First-principles data

1. LiFeW2O8 [C2/c], Ni substituting for Fe, 1 in 4: HSE06 (remark: not the ground state; doubtful) calculated largest energy gap near the Fermi level 1.875 eV
2. In4Al3P2As5 [Cm]: r2SCAN+SOC calculated largest energy gap near the Fermi level 0.844 eV, calculated energy gap between occupied and unoccupied states 0.844 eV
3. ScSbSe2Te [P1]: BEEF-vdW calculated largest energy gap near the Fermi level 0.328 eV, calculated energy gap between occupied and unoccupied states 0.328 eV
4. ilmenite-type zinc metagermanate [R-3], Pt_Zn center, 1 out of 8: DSH calculated largest energy gap near the Fermi level 3.533 eV, calculated energy gap between occupied and unoccupied states 3.533 eV, cell spin magnetic moment 2 μ_B, largest atomic spin magnetic moment 1.411 μ_B
5. zinc orthostannate (Zn2SnO4) [Cmmm]: HSE06 calculated largest energy gap near the Fermi level 2.438 eV, calculated energy gap between occupied and unoccupied states 2.438 eV
6. Pb5SSe3Te [Cm], neutral V_Pb center (next to 2 S, 3 Se and 1 Te), 30-atom supercell: HSE06 calculated largest energy gap near the Fermi level 1.153 eV, calculated energy gap between occupied and unoccupied states 0.000 eV
7. orthorhombic RbH₃O₂ [Cmc2₁, no. 36], substitutional K impurity at the Rb site, site fraction 1/6: DD-r2SCANH calculated largest energy gap near the Fermi level 8.474 eV, calculated energy gap between occupied and unoccupied states 8.474 eV
8. silver indium telluride (AgInTe2) [I-42d], Pt_In center, 1 out of 8: HSE06 calculated largest energy gap near the Fermi level 0.393 eV, calculated energy gap between occupied and unoccupied states 0.000 eV; vs experiment: undoped AgInTe2 (chalcopyrite, I-42d): band gap 0.97 eV (300 K)
9. Cu2ZnSiS4 [Pc], B substituting for Si, 1 in 4: HSE06 calculated largest energy gap near the Fermi level 3.099 eV, calculated energy gap between occupied and unoccupied states 0.000 eV; vs experiment: undoped Cu2ZnSiS4 (orthorhombic, wurtzite-derived, Pmn21): band gap 3.04 eV
10. silica (SiO2) [C2/c], Re_Si center (site 1 of 2), 1 out of 18: RS-DDH (remark: doubtful) calculated largest energy gap near the Fermi level 5.159 eV; vs experiment: undoped SiO2 (phase not stated): band gap 9.0 eV (indirect)
11. In3GaAl3P7 [R3m]: optB88-vdW calculated largest energy gap near the Fermi level 1.062 eV, calculated energy gap between occupied and unoccupied states 1.062 eV
12. GeSi3 [P-4m2]: PBEsol calculated largest energy gap near the Fermi level 0.326 eV, calculated energy gap between occupied and unoccupied states 0.326 eV
13. Ga7As2Sb5 [I-4m2], Te_Sb center (site 3 of 3), 1 out of 10: HSE06 calculated largest energy gap near the Fermi level 0.475 eV, calculated energy gap between occupied and unoccupied states 0.000 eV
14. MgZn3O4 [Cmcm], Cu_Mg center, 1 out of 4: HISS calculated largest energy gap near the Fermi level 3.829 eV, calculated energy gap between occupied and unoccupied states 3.829 eV, cell spin magnetic moment 1 μ_B, largest atomic spin magnetic moment 0.811 μ_B; vs experiment: MgZn3O4 (alloy, P63mc): band gap 3.83 eV (film, optical absorption)
15. lithium niobate-type magnesium titanate, Ca_Ti center, 1 out of 8: HSE06 calculated largest energy gap near the Fermi level 2.591 eV, calculated energy gap between occupied and unoccupied states 1.964 eV, cell spin magnetic moment 2 μ_B, largest atomic spin magnetic moment 0.617 μ_B; vs experiment: undoped MgTiO3 (geikielite, R-3): band gap 3.7 eV
16. In3Al2AsSb4 [Imm2], neutral V_Al center (next to 2 As and 2 Sb), 30-atom supercell: HSE06 (remark: doubtful: the moment doesn't fit the electron count, so bands are partly filled on this k-mesh) calculated largest energy gap near the Fermi level 0.245 eV, calculated energy gap between occupied and unoccupied states 0.000 eV, cell spin magnetic moment 1.5 μ_B, largest atomic spin magnetic moment 0.331 μ_B
17. CdZn5Te6 [R3], Ga_Zn center (site 3 of 3), 1 out of 20: DD-r2SCANH calculated largest energy gap near the Fermi level 1.395 eV, largest atomic spin magnetic moment 0.207 μ_B
18. CaSn2O5 [Cmcm], neutral V_O center (3-fold site), 48-atom supercell: HSE06 calculated largest energy gap near the Fermi level 2.060 eV, calculated energy gap between occupied and unoccupied states 2.060 eV
19. SrLa2P2N6 [P-1], neutral V_N center (site 3 of 3), 33-atom supercell: HSE06 calculated largest energy gap near the Fermi level 1.953 eV, calculated energy gap between occupied and unoccupied states 0.626 eV, cell spin magnetic moment 1 μ_B, largest atomic spin magnetic moment 0.117 μ_B
20. Li3ClI2 [Imm2], neutral Ar interstitial, 30-atom cell: evGW0@r2SCAN calculated largest energy gap near the Fermi level 6.835 eV, calculated energy gap between occupied and unoccupied states 6.835 eV
21. Pb7Se3Te4 [Cm], neutral Te_Pb center (site 7 of 7), 42-atom supercell: HSE06 calculated largest energy gap near the Fermi level 0.354 eV, calculated energy gap between occupied and unoccupied states 0.354 eV, cell spin magnetic moment 2 μ_B, largest atomic spin magnetic moment 0.729 μ_B
22. copper(I) tetraiodomercurate(II) (Cu2HgI4) [P-42m]: HSE06 (remark: doubtful) calculated largest energy gap near the Fermi level 1.412 eV; vs experiment: Cu2HgI4 (I-42m): band gap 1.96 eV (film, optical measurement)
23. HfSiO4 [I41/amd]: revTPSS calculated largest energy gap near the Fermi level 5.443 eV, calculated energy gap between occupied and unoccupied states 5.443 eV; vs experiment: HfSiO4 (amorphous): band gap 6.0 eV
24. In4GaAl3Sb8 [Cm]: HSE06 calculated largest energy gap near the Fermi level 0.944 eV, calculated energy gap between occupied and unoccupied states 0.944 eV